When Hf5S8Se2 [C2/m] is calculated with PET-MAD-S 1.6+D3(BJ) (machine-learned potential) (remark: without LO-TO splitting), the ω_max(Γ) is 326 1/cm. When Ba4SrCaO6 [C2/m] is calculated with PBEsol, the me* is 0.50 m_0. We ran PBEsol on the neutral V_Cu defect (next to 4 Co, 6 Cu and 2 Ni) in Co3NiCu4 [Amm2] (supercell of 32 atoms) and found that its DOS within ~0.4 eV of EF is 0.932 states/eV per atom, its spin polarisation near the Fermi level is -61.05 %, its total spin magnetic moment of the cell is 21.15 μ_B and its largest single-site spin moment (m_max) is 1.634 μ_B. When the Zn_Mo defect in beta-MoB2 (substitution level 1/8) is calculated with HSE06, the energy of substitution is 3.0 eV. When the neutral V_S defect (site 7 of 7) in Ta2Mo2S7Te [P3m1] (relative to the pure elements, supercell of 36 atoms) is calculated with SG4 (remark: doubtful: it includes the strain energy of another functional's geometry), the ΔEf is 3.1 eV. We ran r²SCAN on Mg2NdSi2 [P4/mmm] and found that its calculated band-gap energy is 0.0 eV. We ran r²SCAN on a neutral In vacancy in In2AlPAs2 [I-4m2] (30-atom cell, from the pure elements) and found that its ΔEf is 4.4 eV. We ran HSE06 on GeBi4Te7 [P-3m1] and found that its calculated width of the largest electronic gap close to EF is 0.951 eV and its calculated HOMO-LUMO gap is 0.951 eV. In the lab, it shows a band gap of 0.17 eV (layered, alternating Bi2Te3 quintuple and GeBi2Te4 septuple layers, PbBi4Te7 type, single crystal, 23 K, ARPES). We ran r²SCAN on the BaCaLa(100) surface [P4/nmm] (thickness t = 5.9 Å) and found that its mean NN distance is 3.675 Å, its film thickness measured between the outermost atomic centers is 4.280 Å and its minimum interatomic distance is 3.275 Å. When the ordered Ba0.75Ca0.25(11-20) surface [P-6m2] (thickness t = 4.2 Å) is calculated with LDA (remark: doubtful: a label or description may not fit the structure that was computed), the DOS within ~0.2 eV of EF is 1.908 states/eV per atom. When substitutional vanadium on the titanium site (site 1 of 3) in ZrTi5C6 [P-3m1] (5% V-doped) is calculated with AM05, the DOS within ~0.4 eV of EF is 0.191 states/eV per atom. We ran PBEsol on the ordered Mg0.5Hg0.5Se(010) surface [Cm] (thickness t = 8.6 Å) and found that its CBM depth below vacuum is 4.4 eV. When the Br_S defect (site 2 of 4) in RbVP2S7 [C2] (substitution level 1/28) is calculated with MACE-MPA-0 (machine-learned potential), the energy of substitution is 0.1 eV. We ran PET-OMat-S (machine-learned potential) on the neutral V_Cu defect in YCu2Sb2S2O4 [I4/mmm] (relative to the pure elements, supercell of 44 atoms) (remark: doubtful: it includes the strain energy of another functional's geometry) and found that its ΔEf is 0.8 eV. When the (110) surface of YScPt2 [Fm-3m] (7.1 Å film) is calculated with r2SCAN+SOC, the calculated band-gap energy is 0.0 eV. We ran HSE06 on Ba substituting for Sr in double perovskite Sr2AlTaO6 [Fm-3m] (1 in 8) and found that its calculated width of the largest electronic gap close to EF is 5.169 eV and its calculated HOMO-LUMO gap is 5.169 eV.